Calculated properties

compound	symmetry	functional	atomic volume [Å³/atom]	experiment
monoclinic Bi2Sb2S3Te3	No. 8	PBE+D3(BJ)	29.0	-
trigonal InGa2As3	No. 156	PET-OMat-S (machine-learned potential)	25.8	-
monoclinic WMoS2Se2	No. 8	PBE+D3(BJ)	18.5	-
hexagonal CsTlMg2Cl6	No. 187	PET-OMAD-S (machine-learned potential)	26.2	-
monoclinic BiSbSeTe2	No. 12	PBE+D3(BJ)	30.6	-
monoclinic Sn2GeSi3N8	No. 6	r2SCAN	12.6	-
hexagonal close-packed lutecium	-	PET-OMat-S (machine-learned potential)	29.5	volume 29.50 Å³/atom (diffraction)
ZrTiSi2	Pmn21	PBEsol	15.9	-
B3 magnesium telluride	-	RPBE	35.5	MgTe (P63mc): volume 32.42 Å³/atom (diffraction)
Pt2GeSi	P21/m	optB88-vdW	16.6	-
monoclinic Ta2NbTe6	No. 8	PBE	27.4	-
rhombohedral LaYGeI2	No. 160	PET-OMAD-S+D3(BJ) (machine-learned potential)	31.4	-
monoclinic ScYN2	No. 5	r2SCAN	13.1	-
24H-cadmium diiodide	-	r²SCAN+D3(BJ)	36.1	volume 35.47 Å³/atom (diffraction)
orthorhombic WMo	No. 65	PET-OMat-S (machine-learned potential)	16.0	-
rhombohedral Li2TaNbO6	No. 146	PBEsol	10.5	-